Compound, Symmetry, System, Functional, Remark, Result, expt.
t-tellurium, -, "Se_Te defect, 1 out of 27", PBE+D3(BJ), -, substitution energy 0.0 eV, -
MoRuN2(100) surface, Pnnm, 7.4 Å thin film, LDA, -, density of electronic states g(E) within roughly 0.2 eV on either side of the Fermi level 0.545 states/eV per atom, -
ordered AlP0.75As0.25, R3m, -, WC, -, calculated maximum gap around the Fermi energy 1.222 eV; calculated electronic gap between occupied and empty levels 1.222 eV, -
In2AlP3, I-4m2, "Zn substituting for In, 1 in 10", GGA-PBEsol, -, cell parameter a 4.029 Å; c 17.14 Å; mean distance between the dopant and its 4 nearest neighbours 2.362 Å; volume change per atom -1.753 %, -
CaAu2Cd, -, "(110) film, about 7 Å thick", optB86b-vdW, -, WF 3.7 eV, -
zincblende tin carbide, -, -, PET-OMAD-S (machine-learned potential), -, average volume per atom 16 Å3/atom, -
As4SeS, P3m1, "I substituting for Se (site 2 of 2), 1 in 6", rev-vdW-DF2, -, substitution energy -0.6 eV, -
PtNiGe2, Pmn21, -, WC, -, density of electronic states g(E) within roughly 0.2 eV on either side of the Fermi level 0.341 states/eV per atom, -
Z-phase NbCrN, -, "Cu_Cr defect, biaxial ε∥ = -1.2% on (001), 12.5% Cu", LDA, -, density of electronic states g(E) within roughly 0.4 eV on either side of the Fermi level 0.445 states/eV per atom, -
Bi2Nb2TeSe7, Pm, -, PBE+D3(BJ), -, heat of formation -0.4 eV/atom, -
ordered W0.25Mo0.75N, P3m1, "O_N defect (site 8 of 8), 12.5% O-doped", LDA, -, density of electronic states g(E) within roughly 0.4 eV on either side of the Fermi level 0.450 states/eV per atom, -
Ti6ZnSn, P-6m2, "neutral Va_Ti defect (site 2 of 2), 24-atom simulation cell, with respect to the elemental phases", PET-OMat-S (machine-learned potential), -, ΔEf 1.7 eV, -
W2Ag(010) surface, Fmmm, 4.4 Å thin film, GGA-PBE, -, density of electronic states g(E) within roughly 0.2 eV on either side of the Fermi level 0.736 states/eV per atom, -
TiIrO4, Cmmm, -, vdW-DF-cx, -, lowest optical-branch frequency at the BZ center (negative for an imaginary mode) 12.04 cm⁻¹, -
HfNi, -, "thin film exposing the (001) face, ~10 Å thick", GGA-PBE, -, calculated band gap Eg 0.0 eV, -
InGaS3, R32, "Al_Ga defect, 1 out of 6", GGA-PBE, -, cell parameter a 6.437 Å; c 17.27 Å; mean distance between the dopant and its 6 nearest neighbours 2.461 Å; volume change per atom -0.542 %, -
Ga2NP, R3m, "neutral Li_i defect, 28-atom simulation cell, with respect to the elemental phases", optB88-vdW, doubtful: it includes the strain energy of another functional's geometry, ΔEf 0.5 eV, -
InGa5As2Sb4, P1, "neutral As_Sb defect (site 1 of 4), 24-atom simulation cell, with respect to the elemental phases", GGA-PBE, doubtful, ΔEf -0.3 eV, -
HfGeO4, Cmmm, -, HSE06@PBE, -, calculated band gap Eg 3.2 eV, -
SnPtTeSSe2, -, "neutral Sn_Te defect in a sheet, supercell size: 36 atoms", GGA-PBE, -, calculated maximum gap around the Fermi energy 0.612 eV; calculated electronic gap between occupied and empty levels 0.612 eV, -
GeSi2O6, C2, "H substituting for O (site 2 of 3), 16.7% H", r²SCAN, -, net spin magnetisation per cell 1 μB; largest atomic spin magnetic moment 0.224 μB, -
Mg3H2Cl4(100) surface, I4/mmm, 14.6 Å thin film, LDA, -, "calculated direct gap Eg,dir 3.673 eV", -
TlAlPAs(11-20) surface, P3m1, 10.3 Å thin film, HSE06+D3(BJ), -, IP 5.3 eV, -
Ga3As2Sb, Imm2, -, SevenNet-0 (machine-learned potential), -, heat of formation -0.3 eV/atom, -
Hf5C3N2, R-3m, -, GGA-PBE, doubtful: it relaxed to a cell whose proportions differ from the given one's by over 8%, density of electronic states g(E) within roughly 0.4 eV on either side of the Fermi level 0.230 states/eV per atom, -
gallium antimonide, -, "thin film exposing the (10-10) face, around 11 angstroms thick, outermost antimony swapped out for phosphorus", PBEsol+D3(BJ), -, conduction band minimum below the vacuum level 4.5 eV, -
hcp magnesium(10-10) surface, P63/mmc, 5.5 Å thin film, PBE+D3(BJ), -, WF 3.8 eV, Mg (P63/mmc): work function = 3.7 eV (photoelectric)
ordered Zr0.5Ti0.5Se2, P2/m, "neutral Zr_Ti defect, 24-atom simulation cell, with respect to the elemental phases", r2SCAN+D3(BJ), doubtful: it includes the strain energy of another functional's geometry, ΔEf -0.7 eV, -
HfPtSi(110) surface, Pnma, 10.0 Å thin film, GGA-PBEsol, -, calculated band gap Eg 0.0 eV, -
magnesium orthotellurate, R-3, "neutral Te_Mg defect, supercell size: 40 atoms", mBJ, -, calculated maximum gap around the Fermi energy 2.059 eV; calculated electronic gap between occupied and empty levels 1.968 eV, -
ordered In0.75Ga0.25Se0.75S0.25, Pm, "two-dimensional structure, thickness of 2 layers", LDA, -, conduction band minimum below the vacuum level 4.7 eV, -
Rb2Pt3S4, Fmmm, -, RPBE, -, average volume per atom 29 Å3/atom, volume = 25.59 Å³/atom (diffraction)